CGaMo$_{2}$ MAX phase, W substitutional on Mo (W$_\text{Mo}$), 25% W / PBE / density of states within about 0.4 eV of the Fermi energy 0.584 states/eV per atom
monoclinic O$_{3}$SiZn (C2/m, no. 12) / r²SCAN / average volume per atom 9.4 Å3/atom [measured: O3SiZn (C2/c): volume = 11.05 Å³/atom (diffraction)]